Computed values

When YP in Pm-3m is calculated with DFT-r2SCAN, the atomic volume is 21.0 A^3/atom. In experiments on YP (Fm-3m), the volume is 22.57 Å³/atom (diffraction).
When tetragonal BaVSe2H in #123 is calculated with DFT-r2SCAN (remark: not the ground state), the atomic volume is 21.4 A^3/atom.